K3LiCr2O8 (P-3m1) was studied in r²SCAN, where its density equals 2.88 g/cm³, its energy above competing phases equals 7 meV/atom and its cohesive energy equals 4.56 eV/atom.
NaGeH3 (R3m) was studied in HSE06, where its calculated least direct gap equals 3.70 eV.
Within PBE, BeCN2H(NH2) (Cc) is found to have a calculated least direct gap of 4.02 eV.
CuN2O6 (C2/c) was studied in r²SCAN, where its volume equals 15.0 Å³ per atom. When CuN2O6 (Pmn21) is measured, the volume is 12.92 Å³/atom (diffraction).
Al6Hf4Mg3 (P6/mmm) was studied in r²SCAN, where its density equals 6.30 g/cm³, its energy above competing phases equals 166 meV/atom, its cohesive energy equals 4.22 eV/atom and its states at Fermi level equals 0.47 per eV per atom.
Within r2SCAN+U, Mn4O5 (P21/m) is found to have a volume of 11.4 Å³ per atom.
Be6Si3N8 (P-4m2) was studied in PBE, where its volume equals 7.9 Å³ per atom.
YLuRbCsO4 (Pmm2) was studied in r²SCAN, where its net moment equals 0.00 μB per atom.
NbTbO4 (Cmcm) was studied in r²SCAN, where its volume equals 16.4 Å³ per atom. When NbTbO4 (C2/c) is measured, the volume is 12.99 Å³/atom (296 K, diffraction).
B3 MgSe was studied in DD-r2SCANH with spin-orbit coupling, where its excess of the least direct gap over the band gap by DD-r2SCANH equals 0.00 eV.
Within r²SCAN, Cu3Au-type Ir3Zr (species: Cu) is found to have an energy given off on taking up solid Cu of 0 eV per Cu atom and a mass that the first step takes up as Cu of 0.0 %.
CrMnSe2 (Pmc2_1) was studied in r2SCAN+rVV10, where its energy of formation equals -0.63 eV per atom.
Co3Ba3O8 (Amm2) was studied in r2SCAN+U, where its energy of formation equals -2.02 eV per atom.
IrZr3C (Cmcm) was studied in r²SCAN, where its shear modulus equals 69 GPa and its Young's modulus equals 183 GPa.
ScCu4Be (R3m) was studied in r²SCAN, where its shear modulus equals 66 GPa and its Young's modulus equals 171 GPa.
Within r²SCAN, Rb2Na3TlO4 (Ibam) is found to have a density of 4.41 g/cm³, an energy above competing phases of 85 meV/atom and a cohesive energy of 3.04 eV/atom.
CdNa2Se2 (Ibam) was studied in HSE06, where its volume equals 26.8 Å³ per atom.
Within r²SCAN, Ba3AsAt3 (P2_1/m) is found to have a density of 5.38 g/cm³ and an energy above competing phases of 8 meV/atom.
NpNi5 (P6/mmm) was studied in the free ion's multiplets, where its free f ion's effective moment at 300 K equals 3.8 μB.
Rb2O2 (P6_2) was studied in HSE06, where its calculated least direct gap equals 1.99 eV.
Within r²SCAN, K2FeIO6 (R-3m) is found to have an energy above competing phases of 33 meV/atom.
Ti2CrO5 (Cmmm) was studied in r2SCAN+U, where its energy of formation equals -2.87 eV per atom.
Within r2SCAN+U, Zr2CoSr2O7 (Cmcm) is found to have a largest atomic moment of 2.50 μB, a magnetisation of 0.00 T and a lead of parallel spins over the best other order of -9 meV per magnetic atom.
Within PBE, TiCu3CsSe4 (Ama2) is found to have a density of 4.86 g/cm³, an energy above competing phases of -13 meV/atom and a cohesive energy of 3.75 eV/atom.
AgTiMoS4 (Imma) (no spin) was studied in r²SCAN, where its density equals 4.72 g/cm³, its cohesive energy equals 4.41 eV/atom and its states at Fermi level equals 0.539 per eV per atom.
Ca3Hg (Pnma) was studied in PBE, where its calculated band gap equals 0.00 eV.
Within r2SCAN+rVV10, β-ZnCePO is found to have a net moment of 0.00 μB per atom.
Ni4TiMg (F-43m) was studied in r²SCAN, where its density equals 6.87 g/cm³, its cohesive energy equals 4.46 eV/atom and its states at Fermi level equals 0.572 per eV per atom.
Be2ZnN2 (I-4m2) was studied in r²SCAN, where its volume equals 8.8 Å³ per atom.
PrScO3 (Cmcm) (permittivity: PBEsol) was studied in an optimally tuned hybrid with PBEsol's permittivity (remark: 4f levels left out), where its calculated band gap equals 3.86 eV. Measurements on PrScO3 (Pnma) find a band gap of 4.74 eV.
O3-type CrNaS2 was studied in r2SCAN+rVV10, where its volume equals 17.6 Å³ per atom. In the lab, it shows a volume of 17.67 Å³/atom (4 K, diffraction).
Within r²SCAN, CeNaSe2 (R-3m) is found to have a net moment of 0.00 μB per atom.